Simulation summary

* CuBeGaSe<sub>3</sub> in Cm, No. 8: r²SCAN+rVV10 bulk modulus 75 GPa
* AgPN<sub>2</sub> in I-42d, No. 122: r²SCAN+rVV10 bulk modulus 204 GPa
* antiperovskite Mn<sub>3</sub>SnN: r2SCAN meta-GGA bulk modulus 90 GPa
* Ga<sub>4</sub>AlSb<sub>5</sub> in Imm2, No. 44: r²SCAN+rVV10 bulk modulus 56 GPa
* Be2Si2AsP3 in C2: r²SCAN+rVV10 bulk modulus 97 GPa
* O3-NaScO<sub>2</sub>: r2SCAN meta-GGA bulk modulus 115 GPa
* pyrochlore Sm<sub>2</sub>Ti<sub>2</sub>O<sub>7</sub>: r2SCAN meta-GGA bulk modulus 201 GPa [measured: bulk modulus = 185.4 GPa (pyrochlore, single crystal, single-crystal high-pressure XRD)]
* delta-NiIn in Pm-3m: r2SCAN meta-GGA bulk modulus 137 GPa
* SrMg<sub>2</sub>Au<sub>4</sub> in I4/mmm, No. 139: r2SCAN meta-GGA bulk modulus 79 GPa
* SrMgCr(PO4)2 in P-1: r²SCAN+U bulk modulus 90 GPa
* ZnAs in Pbca, No. 61: r²SCAN+rVV10 bulk modulus 76 GPa
* SiS<sub>2</sub> in P4<sub>2</sub>/nmc, No. 137: r²SCAN+rVV10 bulk modulus 37 GPa
* Bi<sub>4</sub>In<sub>2</sub>S<sub>9</sub> in P-3c1, No. 165: r²SCAN+rVV10 bulk modulus 73 GPa
* Ni<sub>4</sub>Ta<sub>2</sub>O<sub>9</sub> in P-3c1, No. 165: r²SCAN+U bulk modulus 192 GPa
* columbite MnNb<sub>2</sub>O<sub>6</sub>: r²SCAN+U bulk modulus 147 GPa
* Mg<sub>2</sub>CdS<sub>3</sub> in Cc, No. 9: r²SCAN+rVV10 bulk modulus 61 GPa
* TiTaNi<sub>6</sub> in P-6m2, No. 187: r2SCAN meta-GGA bulk modulus 230 GPa
* LiSrCd<sub>4</sub> in P-6m2, No. 187: r2SCAN meta-GGA bulk modulus 42 GPa
* Ta<sub>2</sub>Ru in I4/mmm, No. 139: GGA-PBEsol bulk modulus 256 GPa
* Ca<sub>2</sub>MnSnO<sub>6</sub> in P2<sub>1</sub>/c, No. 14: r²SCAN+U bulk modulus 178 GPa
* CaNiGa<sub>2</sub> in Cmcm, No. 63: r2SCAN meta-GGA bulk modulus 67 GPa
* Cu2ZnSiTe2S2 in C2: r2SCAN meta-GGA bulk modulus 69 GPa
* BaSe2S in P-421m: r²SCAN+rVV10 bulk modulus 37 GPa
* Sc<sub>3</sub>NiSi<sub>3</sub> in C2/m, No. 12: r2SCAN meta-GGA bulk modulus 119 GPa